Computed values

Al6N5P in P31m, -2.4% (0001) biaxial strain / DFT-PBEsol (remark: without LO-TO splitting) / highest zone-center phonon frequency 754 cm-1
AlGaMn4 in Cmmm, (001) in-plane biaxial strain of -3.6%, no out-of-plane cell relaxation / DFT (r2SCAN) (remark: without LO-TO splitting) / highest zone-center phonon frequency 427 cm-1
GaW2C in P63/mmc, P = 4.5 GPa / DFT (r2SCAN) (remark: without LO-TO splitting) / highest zone-center phonon frequency 644 cm-1
cubic STO in Pm-3m, strained +2.25% in shear between [110] and [001] / DFT (r2SCAN) (remark: without LO-TO splitting) / highest zone-center phonon frequency 545 cm-1; vs experiment: unstrained SrTiO3 (cubic perovskite, Pm-3m): highest zone-centre phonon 546 cm⁻¹ (earlier experimental reports)
Pt3Ru in Pm-3m / DFT-PBEsol (remark: without LO-TO splitting) / highest zone-center phonon frequency 200 cm-1
pyrite-type RuS2 in Pa-3 / PET-OMAD-S (machine-learned potential) (remark: without LO-TO splitting) / highest zone-center phonon frequency 422 cm-1
SnSc4O8 in C2/m / MACE-MPA-0 (machine-learned potential) (remark: without LO-TO splitting) / highest zone-center phonon frequency 703 cm-1
Rb2CdF2Br2 in I4/mmm / DFT-PBEsol (remark: without LO-TO splitting) / highest zone-center phonon frequency 264 cm-1